According to HSEsol, an ultrathin sheet of SnPbSe$_2$ (remark: doubtful) has an ionization energy of 6.0 eV. At the r²SCAN level, the (110) surface of TiTa4Mn5 (P4/mmm) (8.5 Å film) (remark: doubtful) shows a work function of 4.8 eV. At the r²SCAN level, Pd substituting for Au (site 2 of 2) in Ca5Au4In (P4/mmm) (1 in 16) shows a density of states within about 0.4 eV of the Fermi level of 0.523 states/eV per atom. At the r2SCAN+D3(BJ) level, an ultrathin sheet of Al$_2$MgSe$_4$ (No. 166) (1L) shows an electron affinity of 3.2 eV. At the HSE level, Ta$_2$SrBa$_3$O$_9$ (No. 164) shows a calculated widest gap near the Fermi level of 4.968 eV and a calculated gap between filled and empty levels of 4.968 eV. At the LDA level, CuZr$_2$Si$_4$ (001) (No. 63) (7.3-Å-thick slab) shows a work function of 4.6 eV. According to HSE03, Ir$_2$Ta (101) (No. 141) (7.7-Å-thick slab) has a work function of 4.5 eV. As measured, CoFeSi (Pnma) has a = 4.942, b = 3.776, c = 7.172 Å (powder, Guinier X-ray diffraction, on the paper's own axes). According to GGA-PBEsol, CoFeSi (No. 62) has a lattice constant a of 4.799 Å, a lattice constant b of 3.715 Å and a lattice constant c of 7.032 Å. At the HSE level, Pt$_2$Ta$_3$ZrGe$_4$ (No. 8) shows a volume of 17 Å³/atom. According to HSE, GeSiC (110) (No. 109) (14.2-Å-thick slab) has an ionization energy of 5.3 eV. According to HSE, Pb$_4$SSe$_2$Te (No. 123) has a calculated band gap of 0.5 eV. At the r²SCAN level, CdHgTe2 (P3m1) shows a lattice constant a of 4.637 Å and a lattice constant c of 22.83 Å.